DFT results

DFT (PBEsol) predicts that Mg2Au2Ga [Fdd2] has a formation energy of -0.43 eV/atom.

DFT (PBEsol) predicts that PdSiS [Pca2₁] has a mean electron effective mass of 0.19 m_e.

SevenNet-l3i5 (machine-learned potential) gives B2 FeAl (biaxial ε_∥ = +1.6%, (111) plane) an energy relative to the unstrained cell of 7.847 meV/atom and a mean in-plane stress, positive in tension of 6.492 GPa.

HSE06 hybrid DFT predicts that Ba₂Sc₂S₅ [Ima2] has a calculated smallest direct gap of 2.488 eV.

DFT-LDA gives Hf₃Zr₃CoSb₂ [P-62m] a formation energy of -0.64 eV/atom.

rev-vdW-DF2 predicts that Sc₄ZrHg [P4/mmm] has a density of states within about 0.2 eV of the Fermi level of 1.525 states/eV per atom.

PET-OMat-S (machine-learned potential) gives RuRh4Si5 [Cmmm] a shear modulus (Hill average) of 44.88 GPa, a Young's modulus (Hill average) of 125.6 GPa, a Poisson's ratio (Hill average) of 0.399, a longitudinal speed of sound in a polycrystal of 5.674 km/s, a transverse speed of sound in a polycrystal of 2.326 km/s and an elastic Debye temperature of 332.7 K.

rVV10 gives NiSe2 [Pa-3] a density of states within about 0.4 eV of the Fermi level of 0.686 states/eV per atom.

r2SCAN meta-GGA gives Nb₃Mo₃SnGe [R3] a formation energy of -0.23 eV/atom.

DFT (PBEsol) predicts that In₅SnSb₂AsTe [P1] (+3% equibiaxial strain in (001), other strain components zero) has an energy relative to the unstrained cell of 16.66 meV/atom and a mean in-plane stress, positive in tension of 2.486 GPa.

HSE06 hybrid DFT gives ordered MgS₀.₈Te₀.₂ [I-4] a density of 2.561 g/cm³, a mean distance to the nearest neighbour of 2.484 Å, a lattice constant a of 9.169 Å, a lattice constant c of 5.821 Å and a mean distance from the Mg site to its 4 nearest neighbours of 2.520 Å.

vdW-DF predicts that TiCo [Pm-3m] ([111] axis strained uniaxially by -2.4%) has a density of states within about 0.2 eV of the Fermi level of 1.141 states/eV per atom, a mean Fermi velocity of 3.033 10⁵ m/s, a spin polarisation near the Fermi level of 18.64 %, an energy relative to the unstrained cell of 4.427 meV/atom and a uniaxial stress, positive in tension of -4.208 GPa.

MN15-L gives AlBNP [C2/m] (5 GPa) a hole mass (harmonic mean over directions) of 0.647 m_e.

r2SCAN meta-GGA predicts that Co₃Fe₅ [Pmm2] has a volume of 11.7 Å³/atom.

r2SCAN meta-GGA predicts that PtGe [P-6m2] has a calculated band gap of 0.00 eV. In experiments on PtGe (Pnma), the band gap is 0 eV (a metal, no gap).

evGW@r²SCAN gives Cs₂SeO₃ [P321] a calculated band gap of 7.18 eV.

r2SCAN meta-GGA predicts that PtAgF6 [R-3] (started as P-1) has a formation energy of -1.45 eV/atom.

DFT (PBEsol) predicts that Co₂Ir₄GaAl [P4/mmm] has a calculated band gap of 0.00 eV.

r2SCAN meta-GGA gives YAgAl [P6₃/mmc] (with the lattice vectors of YZnAl) a mean distance to the nearest neighbour of 2.751 Å and a mean distance from the Ag site to its 3 nearest neighbours of 2.555 Å.

DFT (PBEsol) predicts that Cu₂ZnGaTe₄ [C2] has a volume of 26.3 Å³/atom.

PET-OMat-S (machine-learned potential) predicts that Zr₂HgGa [P4/mmm] has a lowest optical phonon at the zone centre (negative if imaginary) of 74.98 cm⁻¹.

BEEF-vdW predicts that Ta₂MoS₄Se₂ [P3m1] has a volume of 21.9 Å³/atom.

HSE06 hybrid DFT predicts that BaLaFeSnO₆ [Pc] (with the lattice vectors of SrLaFeSnO₆) has a calculated band gap of 3.28 eV.

MACE-MPA-0 (machine-learned potential) gives InN [P4₂/mnm] an elastic constant C44 of 43.11 GPa, a Poisson's ratio (Hill average) of 0.319, a Vickers hardness (empirical estimate) of 6.833 GPa, a longitudinal speed of sound in a polycrystal of 5.198 km/s, a transverse speed of sound in a polycrystal of 2.678 km/s and an elastic Debye temperature of 347.5 K. Measurements on InN (P63mc) find a Debye temperature of 660 K (298 K). Measurements on InN (wurtzite, P63mc) find a Knoop hardness of 1140 kgf/mm².